Computed values

Calculations on InPSeSn (space group P3m1, No. 156) (on the lattice of SnInAsSe) with rev-vdW-DF2 yield a calculated min. direct gap of 0.257 eV.

With r²SCAN, we obtain for wolframite-type NiMoO4 (space group P2/c) (+1% biaxial strain in the (010) plane) (remark: not the ground state) a frequency of the lowest Γ-point optical mode (negative values denote imaginary frequencies) of 102.4 cm^-1.

With GGA-PBEsol, we obtain for CaCu (space group Cmcm, No. 63) (on the lattice of SrCu) a frequency of the lowest Γ-point optical mode (negative values denote imaginary frequencies) of 100.5 cm^-1, an electron-phonon coupling parameter of 0.229 and an electron mean free path at room temperature of 14.83 nm.

In experiments on La2O3 (Ia-3), the volume is 18.62 Å³/atom (diffraction). With BEEF-vdW, we obtain for La2O3 (lanthanum sesquioxide) (space group R-3, No. 148) an average volume per atom of 19.3 Å^3/atom.

With HSE, we obtain for CGe2Pt3Zr3 (space group I-4m2, No. 119) an average volume per atom of 18.4 Å^3/atom.

Calculations on Rh2ZnAl (space group Fm-3m) (-1% uniaxial strain along [001]) with GGA-PBEsol yield an average volume per atom of 13.0 Å^3/atom.

With rMS-RPBEl, we obtain for Au3Mg (space group I4/mmm, No. 139) a calculated band gap of 0.00 eV.

Calculations on Rb2MgGeTe4 (space group I-42m) (+1.6% biaxial strain in the (100) plane, other dimensions held) with r²SCAN (remark: doubtful) yield an average ε_∞ of 5.522 and a n_∞ (orientational average) of 2.350.